Computed values

According to SevenNet-0 (machine-learned potential), SnSi2O6 (space group C2) (at 8 GPa) (remark: doubtful: it relaxed to a cell whose proportions differ from the given one's by over 8%) has a cell volume per atom of 12.3 A^3/atom.

At the MACE-MPA-0 (machine-learned potential) level, Pb2RuSnO6 (space group P4/mmm, #123) shows a cell volume per atom of 13.4 A^3/atom.

At the PET-OMat-S (machine-learned potential) level, PtAgPb (space group Imma, #74) shows a cell volume per atom of 20.7 A^3/atom.

At the GFN1-xTB (tight binding) level, wurtzite gallium(III) nitride (-1% [0001] uniaxial strain) shows a cell volume per atom of 12.9 A^3/atom. Experimentally, unstrained GaN (P63mc) has a volume of 11.52 Å³/atom (diffraction).

At the CHGNet 0.3.0 (machine-learned potential) level, TaNb4VN6 (space group P-6) shows a cell volume per atom of 11.3 A^3/atom.

At the PBE+D3(BJ) level, MoReS2Se2 (space group Cm) (+2% biaxial strain in the (100) plane) shows a cell volume per atom of 18.7 A^3/atom.

At the PBEsol level, TiSn3S4Se4 (space group C2/m) shows a cell volume per atom of 23.7 A^3/atom.

At the PET-OMat-S (machine-learned potential) level, Cs2AuMnCl6 (space group P-3m1, #164) (pressurized to 2 GPa) shows a cell volume per atom of 27.0 A^3/atom.